## Ta2BC (No. 63), spin-orbit: if heavy
the bands' velocities (r2SCAN, with PBEsol's spin-orbit correction) results
plasma frequency (r2SCAN, with any SOC correction): 4.87 eV

## Na2Cd3Si3O10 (C2/c)
HSE06 results
density of states effective mass for electrons mde with the HSE06 hybrid functional: 0.42 m_0
Nv*K* (electrons, HSE06): 1
effective mass m* of electrons along the axis of smallest mass from the HSE06 hybrid functional: 0.41 m_0
HSE06 electron effective mass along the heaviest direction: 0.46 m_0
smallest HSE06 direct gap between the first and second conduction bands near the band edge: 1.48 eV
assured electron Fermi-surface complexity factor Nv*K* at the HSE06 level: 1

## pyrite-type FeSe2, temperature: 300
Boltzmann equation in r2SCAN results
r²SCAN-calculated mean κph at 300 K: 19.6 W/(m K)
300 K lattice thermal conductivity (LTC) in the lowest-κ direction from r2SCAN Boltzmann transport calculations: 19.60 W/(m K)
lattice thermal conductivity anisotropy ratio κ_max/κ_min at 300 K (BTE, r2SCAN): 1.00
average phonon broadening relative to mode frequency at 300 K from the BTE with the r2SCAN functional: 0.20 %
fractional contribution of intermode tunnelling to κph at T = 300 K from the phonon Boltzmann equation in r2SCAN: 2.00 %
experiment: FeSe2 (Pnnm): thermal conductivity = 7.96 W/(m K) (polycrystal, 99.7% dense, 300 K, less the electrons' part, laser flash)

## Ti2Be3Si (No. 53)
r2SCAN results
atomic volume: 11.5 Å^3/atom

## ordered LiIn0.5Al0.5 (No. 51), pH: 7
a Pourbaix diagram (r2SCAN, with tabulated energies of ions and oxides) results
ΔG_pbx (pH 7, 0 V): 2.53 eV atom⁻¹
proportion of atoms other than O and H forming aqueous or gaseous species at 0 V and pH 7: 50 %
volume ratio of oxygen-containing solid products to the parent phase at pH 7 and 0 V: 1.6

## Ba2PtTiO6 (Fm-3m)
r2SCAN results
magnetic moment per atom: 0.00 μB/atom

## MnP-type RhGe, spin-orbit: if heavy
r2SCAN results
r2SCAN logarithmically averaged phonon energy ħω_log, with the spin-orbit coupling correction if any: 11.1 meV
clean-limit λL (r2SCAN, SOC-corrected where applicable): 60 nm
clean-limit coherence length (r2SCAN, with any SOC correction): 190 nm
relative width of the superconducting gap distribution on the Fermi surface in r2SCAN, with any spin-orbit coupling correction: 69 %
λ⟨ω²⟩ (r2SCAN, with any SOC correction): 150 meV²

## GaIrSe3 (P-3m1)
TASK results
computed min. direct gap minus Eg (TASK mGGA): 0.43 eV

## K7GeO4(PO4) (P21), compare: mixture
RPBE against the same mixture relaxed again results
RPBE formation energy with respect to the mixture of competing phases: 20 meV/atom

## MgBe4Se5 (I-4)
HSE06 results
computed E_gap: 3.65 eV

## zircon-type NbBO4, temperature: 300, mass of: Nb, mass: 180.9
Boltzmann equation in the hybrid HSE06, with Nb's mass set to 180.9 results
HSE06 Boltzmann-transport mean phonon thermal conductivity at 300 K with mass substitution on one element: 38.45 W/(m K)
κL along the highest-κL direction with one element's mass modified (BTE, HSE06, 300 K): 45.68 W/(m K)
smallest eigenvalue of κ_lat (HSE06, phonon BTE, T = 300 K, one element's mass altered): 34.83 W/(m K)
HSE06 BTE anisotropy factor of κ_lat (max/min over directions) at T = 300 K with the mass of one atomic species changed: 1.31
average isotopically pure lattice thermal conductivity at 300 K (BTE, HSE06, atomic mass of one element changed): 38.60 W/(m K)
average fractional linewidth Γ/ω at T = 300 K from the HSE06 phonon BTE with a fictitious mass for one atomic species: 0.64 %

## K2NiF4-type Sr2TiO4
HSE06 results
computed direct gap Eg^dir: 3.76 eV
density: 5.05 g/cm^3
energy relative to competing phases: -11 meV/atom
experiment: density = 4.7 g/cm³

## CoGaGe (No. 216)
r2SCAN results
B0: 142 GPa

## LiMg2Sc2AsS4 (C2/m), carriers: holes
HSE06 results
HSE06 hole effective mass along the lightest direction: 0.19 m_0
HSE06 hole effective mass along the heaviest direction: 5.19 m_0
assured hole density-of-states effective mass (HSE06): 0.86 m_0
Nv*K* for holes (HSE06): 2.7
assured HSE06 complexity factor for holes: 2.7
smallest HSE06 direct gap between the top two valence bands near the band edge: 0.91 eV

## Ca3PbSe4 (101) (No. 139)
r2SCAN+rVV10 results
E_surf: 0.57 J/m2

## MgAlSiP3 (No. 9)
r2SCAN results
B0: 82 GPa